DFT results

Formula, Space group, System, experiment, Functional, Result
MoGe2, -, "(001) film, about 12 Å thick", -, DFT-PBE, cell length a 3.336 angstrom; mean nearest-neighbour distance 2.682 angstrom; thickness between the outermost atoms 10.97 angstrom
NbWS2Te2, P3m1, "As substituting for Te (next to 3 W), 1 in 8", -, PBE+D3(BJ), cell length a 3.385 angstrom; lattice constant c 12.74 angstrom; ⟨d⟩ from the doped site to its 3 NNs 2.587 angstrom; change in cell volume per atom -1.513 %
ordered Ge₀.₅Si₀.₅O₂, "Cmmm, orthorhombic", "Sb_Si center, 1 in 4", -, DFT-PBE, cell length a 6.347 angstrom; b-axis lattice constant 6.327 angstrom; lattice constant c 2.883 angstrom; ⟨d⟩ from the doped site to its 6 NNs 2.051 angstrom; change in cell volume per atom 8.828 %
InPbTe₂, "R3̄m, rhombohedral", "Cl_Te center, 12.5% Cl", -, DFT-PBE, cell length a 4.533 angstrom; lattice constant c 22.56 angstrom; ⟨d⟩ from the doped site to its 6 NNs 3.248 angstrom; change in cell volume per atom 0.786 %
CoNi₄Al₂Si₃, "Amm2, orthorhombic", -, -, DFT (r2SCAN), cell length a 2.811 angstrom; b-axis lattice constant 3.968 angstrom; lattice constant c 19.76 angstrom
ordered Hf₀.₂₅Ti₀.₅Zr₀.₂₅S₂, "P2/m, monoclinic", -, -, PBE+D3(BJ), cell length a 6.055 angstrom; b-axis lattice constant 3.499 angstrom; lattice constant c 11.27 angstrom
Ge₃N₄, "I4̄3d, cubic", -, -, DFT-PBEsol, cell length a 6.812 angstrom
ordered InP₀.₆As₀.₄, "R3m, rhombohedral", -, -, DFT-PBEsol, cell length a 4.217 angstrom; lattice constant c 51.62 angstrom; mass density 5.118 g/cm^3; mean nearest-neighbour distance 2.564 angstrom; minimum nearest-neighbour distance 2.546 angstrom
ZnGeS₃, -, nanosheet, -, DFT-PBEsol, cell length a 3.538 angstrom; mean nearest-neighbour distance 2.348 angstrom; thickness between the outermost atoms 6.024 angstrom; average bond length from Ge to its 6 closest atoms 2.453 angstrom
Cs₂AuCuO₂, "C2/m, monoclinic", -, -, DFT-PBEsol, cell length a 10.61 angstrom; b-axis lattice constant 5.820 angstrom; lattice constant c 5.345 angstrom
ordered HfSe₁.₅Te₀.₅, "Cm, monoclinic", -, -, PBE+D3(BJ), cell length a 14.11 angstrom; b-axis lattice constant 3.751 angstrom; lattice constant c 6.508 angstrom; mass density 7.834 g/cm^3; mean nearest-neighbour distance 2.698 angstrom; lattice angle β of the conventional cell 117.4 °
Se, "P3₁21, trigonal", -, "a = 4.36 Å (γ, hexagonal)", PBE+D3(BJ), cell length a 4.066 angstrom; lattice constant c 5.131 angstrom
B2 LuAg, -, -, "a = 3.54 Å (CsCl type, 298 K)", DFT-PBE, cell length a 3.559 angstrom
Fe2PtPd, I4/mmm, -, -, DFT-PBEsol, cell length a 3.797 angstrom; lattice constant c 7.386 angstrom
Mo₃InTe₃, "P6₃/m, hexagonal", "Se_Te center, 8.33% Se", -, DFT-PBE, cell length a 9.651 angstrom; lattice constant c 4.595 angstrom; ⟨d⟩ from the doped site to its 4 NNs 2.667 angstrom; change in cell volume per atom -0.297 %
θ-TaN, "P6̄m2, hexagonal", "O_N center, 12.5% O", -, DFT-PBEsol, cell length a 2.926 angstrom; lattice constant c 2.883 angstrom; ⟨d⟩ from the doped site to its 6 NNs 2.241 angstrom; change in cell volume per atom 0.299 %
CsRbSCl₆, "F4̄3m, cubic", "vanadium-for-S substitution, 1 in 4", -, DFT-PBEsol, cell length a 10.01 angstrom; ⟨d⟩ from the doped site to its 6 NNs 2.304 angstrom; change in cell volume per atom -0.146 %
ordered In₀.₅Ga₀.₅AlSe₃, "P1, triclinic", -, -, DFT-PBEsol, cell length a 3.836 angstrom; b-axis lattice constant 6.135 angstrom; lattice constant c 10.97 angstrom
ordered W₀.₅Mo₀.₅S₁.₅Te₀.₅, "P3m1, trigonal", -, -, PBE+D3(BJ), cell length a 3.230 angstrom; lattice constant c 24.96 angstrom
ordered Na₀.₅K₀.₅Cl, "P4/mmm, tetragonal", -, "Na0.5K0.5Cl (alloy, Fm-3m): density = 2.0368 g/cm³ (directly measured bulk density, includes Schottky defects)", DFT-PBEsol, cell length a 4.217 angstrom; lattice constant c 5.959 angstrom; mass density 2.084 g/cm^3; mean nearest-neighbour distance 2.980 angstrom; average bond length from Cl to its 6 closest atoms 2.981 angstrom
SnSSe, "P3m1, trigonal", -, -, PBE+D3(BJ), cell length a 3.754 angstrom; lattice constant c 17.87 angstrom
CdInAlO4, R3m, -, -, DFT-PBE, cell length a 3.357 angstrom; lattice constant c 27.22 angstrom
RhAl₂, "P4/mmm, tetragonal", -, -, DFT (r2SCAN), cell length a 4.238 angstrom; lattice constant c 2.784 angstrom
ordered GaP₀.₂As₀.₈, "R3m, rhombohedral", "Si_P center, 1 in 4", -, DFT-PBEsol, cell length a 3.970 angstrom; lattice constant c 48.82 angstrom; ⟨d⟩ from the doped site to its 4 NNs 2.382 angstrom; change in cell volume per atom 0.354 %
ordered Zr₀.₅Ti₀.₅N, "R3̄m, rhombohedral", -, -, DFT-PBE, cell length a 3.141 angstrom; lattice constant c 15.29 angstrom
WMoAl10, P312, -, -, DFT-PBE, cell length a 4.912 angstrom; lattice constant c 8.880 angstrom
TaNb₂C₃, "P3̄m1, trigonal", -, -, DFT-PBE, cell length a 3.168 angstrom; lattice constant c 7.752 angstrom
PtMn, "P4/mmm, tetragonal", -, "a = 2.83, c = 3.66 Å (diffraction)", DFT-PBEsol, cell length a 2.744 angstrom; lattice constant c 3.691 angstrom
Pb2SnS2Se, P3m1, -, -, DFT-PBE, cell length a 4.261 angstrom; lattice constant c 10.44 angstrom
TaV4Mo, F-43m, "Nb substituting for V, 1 in 16", -, DFT-PBEsol, cell length a 7.028 angstrom; ⟨d⟩ from the doped site to its 6 NNs 2.525 angstrom; change in cell volume per atom 1.554 %
bismuth(V) fluoride, I4/m, "iridium dopant on a bismuth site, 1 out of 4", -, PBE+D3(BJ), cell length a 6.610 angstrom; lattice constant c 4.282 angstrom; ⟨d⟩ from the doped site to its 6 NNs 1.899 angstrom; change in cell volume per atom -1.635 %
ordered In₀.₆Al₀.₄As₀.₄Sb₀.₆, "Imm2, orthorhombic", -, -, DFT-PBE, cell length a 4.437 angstrom; b-axis lattice constant 4.458 angstrom; lattice constant c 31.44 angstrom; mass density 4.879 g/cm^3; mean nearest-neighbour distance 2.686 angstrom; minimum nearest-neighbour distance 2.567 angstrom